| Crystal | Symmetry | System | Theory | Remark | Result | experimental value |
|---|---|---|---|---|---|---|
| InAuAs2 | C2/m | -0.8% biaxial strain in the (001) plane | PET-OMat-S (machine-learned potential) | - | strain energy Es 0.894 meV/atom; half-trace of the in-plane stress tensor (compression negative) -0.794 GPa | - |
| vacancy-ordered double perovskite cesium chlorostannate | Fm-3m | - | r²SCAN | - | calculated VBM–CBM gap 3.20 eV | optical gap = 4.66 eV (diffuse reflectance) |
| yttrium orthotantalate (YTaO4) | Cmc21 | - | SevenNet-l3i5 (machine-learned potential) | - | cell volume per atom 13.6 Å^3/atom | YTaO4 (P2/c): volume = 12.25 Å³/atom (diffraction) |
| zinc metatitanate (ZnTiO3) | R-3 | - | HSE | - | calculated min. direct gap 3.969 eV | ZnTiO3 (r-ZnTiO3, R-3): optical gap = 3.28 eV (assigned to this phase in a multiphase sol-gel powder, DR UV-vis) |
| NbIr2Al | Fm-3m | - | HSE | - | enthalpy of formation -0.66 eV/atom | - |
| Sc2Ti6N | Fm-3m | +3% uniaxial strain along [001], other dimensions held | r²SCAN | - | mean nearest-neighbour (NN) spacing 2.327 angstrom; minimum first-shell distance around Ti 2.124 angstrom; longest Ti–X distance (X = first-shell neighbor) 2.166 angstrom | - |
| Cu3AgGa2Al2Te8 | C2 | - | HSE | - | minimum first-shell distance around Te 2.577 angstrom; longest Te–X distance (X = first-shell neighbor) 2.744 angstrom | - |
| Pb3SeTe2 | I4/mmm | at 3 GPa | r²SCAN | - | unit-cell edge length a 4.459 angstrom; unit-cell parameter c 18.86 angstrom; crystallographic density Dx 8.465 g/cm^3; mean nearest-neighbour (NN) spacing 3.090 angstrom | - |
| Nb3TiO8 | Pmmm | - | r²SCAN | - | DOS near EF (about ±0.4 eV) 0.495 states/eV per atom | - |
| Ca3Sc2O6 | I4/mmm | - | LDA | doubtful: it includes the strain energy of another functional's geometry | enthalpy of formation -3.45 eV/atom | - |
| BaV2SnO6 | P4/mmm | - | r²SCAN | - | DOS near EF (about ±0.2 eV) 0.316 states/eV per atom; spin polarization near EF 99.69 %; maximum local spin moment 1.081 μ_B | - |
| SiSe2 | P-3m1 | - | r²SCAN+D3(BJ) | - | enthalpy of formation -0.39 eV/atom | SiSe2 (Ibam): formation enthalpy = -180 kJ/mol, or -0.61 eV/atom (298 K, thermochemical tables) |